pyrochlore Tb2Sn2O7; DD-r2SCANH (remark: 4f levels left out); theoretical bandgap: 5.67 eV
LiMoO2(AsO4) (Pna21); hybrid DFT (HSE06); theoretical direct gap Eg^dir: 4.13 eV
Ni3B (Pnma), (010) surface, no spin; DFT (PBEsol); work function φ: 4.43 eV
TbPdSn (P-62m); DFT (r2SCAN) (remark: 4f levels left out); theoretical bandgap: 0.00 eV
zirconium niobium carbide Zr2NbC2 (C2/m); DFT (r2SCAN); formation energy per atom: -0.75 eV per atom
chromium nitride CrN2 (P63/mmc), point defect Ni_i; DFT (r2SCAN); single-atom nickel binding energy in the host: -6.48 eV; effective volume of one added nickel atom: 12.8 Å3; total magnetic moment of the cell with one extra Ni atom relative to the pristine cell: 0.00 Bohr magnetons
(001)-oriented AgGa3As2Te2 surface (P-4m2); r2SCAN+rVV10; semi-local DFT electron affinity (EA): 4.02 eV; ionisation potential from a semi-local functional: 4.34 eV
PtIn (P6/mmm); r2SCAN+rVV10; theoretical bandgap: 0.00 eV
Bi2WO6 (Pca21); G0W0 from r2SCAN; theoretical QP gap at the G0W0 level: 3.66 eV
zirconium tin oxide Zr5Sn3O (P63/mcm), (11-22)-oriented surface; r2SCAN+rVV10; E_surf: 1.63 J m-2
magnesium vanadium oxide Mg4VO5 (I4/m), (001)-oriented surface; band alignment (HSE06, as a correction to r2SCAN+rVV10); HSE06 limiting barrier height for carriers from CdTe: -2.95 eV; VBO for holes coming from CdTe (HSE06, most stable face): -2.95 eV; E_CBM − E_CBM(CdTe) for the most stable facet in HSE06: 4.70 eV
zirconium tin oxide ZrSnO4 (P2/c), (010)-oriented surface; DFT (r2SCAN); E_surf: 1.44 J m-2
TmHI2 (P63/mmc); rev-vdW-DF2; volume per atom: 25.5 Å³/atom
calcium aluminum oxide Ca3Al2O6 (I4/mmm); derived from HSE06, and from the study of doping limits (r2SCAN, against HSE06's band edges); energy difference between the n-type and p-type doping limits: 3.22 eV
barium silver scandium oxide Ba2AgScO4 (P4/mmm); hybrid DFT (HSE06); theoretical bandgap: 3.15 eV
La-Sn compound LaSn2 (Cmmm), (151)-oriented surface; DFT (r2SCAN); E_surf: 0.64 J m-2
Sc3Cu2Ga (P-3m1); r2SCAN+rVV10; magnetic moment per atom: 0.00 Bohr magnetons per atom
gallium titanium nitride GaTi3N2 (P63/mmc), dilute Ru dopant; DFT (r2SCAN); solution energy of Ru relative to its pure element: 0.09 eV; E_sol(Ru) at the solubility limit: 1.18 eV; V(cell with one Ru solute) − V(pristine cell): -1.2 Å3
CuBe2GaS4 (I-42m); r2SCAN, without spin-orbit coupling, over all directions; conduction-band effective mass: 0.63 m_e
Ba-Au-Sn compound BaAuSn3 (I4mm), (112)-oriented surface; DFT (LDA); E_surf: 0.61 J m-2
copper nickel tin oxide Cu2NiSnO4 (C2/m); DFT (r2SCAN); volume per atom: 12.1 Å³/atom
stannite-type CuZn2InSe4; r2SCAN+rVV10; B0: 66 GPa
ThOs2SiC (Cmcm); r2SCAN+rVV10; modulus of elasticity in shear: 95 GPa; E-modulus: 251 GPa
silver cadmium gallium oxide AgCd2GaO4 (I-42m); DFT (r2SCAN); volume per atom: 14.8 Å³/atom
CsNdCdTe3 (Cmcm), (010) surface; r2SCAN+rVV10 (remark: 4f levels left out); VBM depth below vacuum: 3.09 eV
(10-1)-oriented Sc2GeO5 surface (C2/c); DFT (r2SCAN); VBM depth below vacuum: 7.59 eV
Sr-Ni-Sn compound SrNi4Sn2 (I4/mcm), (110)-oriented surface, spin polarization neglected; DFT (r2SCAN); E_surf: 1.16 J m-2
iron molybdenum sulfide FeMo7S16 (P-6m2); r2SCAN+rVV10; B0: 55 GPa
Y-Co-In compound YCoIn5 (P4/mmm), (112)-oriented surface; DFT (r2SCAN) (remark: on (112), O next to Y, H to In and Y); DFT-r2SCAN reaction barrier for H2O dissociation from the adsorbed molecular precursor: 0.82 eV; r2SCAN energy of H2O fragments coadsorbed on neighboring sites: -1.04 eV; r2SCAN TS energy for H2O dissociation relative to the gas-phase molecule and clean surface: -0.064 eV
cubic InN; r2SCANh; volume per atom: 15.5 Å³/atom; vs experiment: InN (P63mc): volume 15.39 Å³/atom (diffraction)
cadmium zinc oxide CdZn7O8 (P3m1); DFT (r2SCAN); modulus of elasticity in shear: 37 GPa; E-modulus: 102 GPa
bismuth scandium selenide BiSc6Se5 (C2/m); r2SCAN+rVV10; volume per atom: 21.2 Å³/atom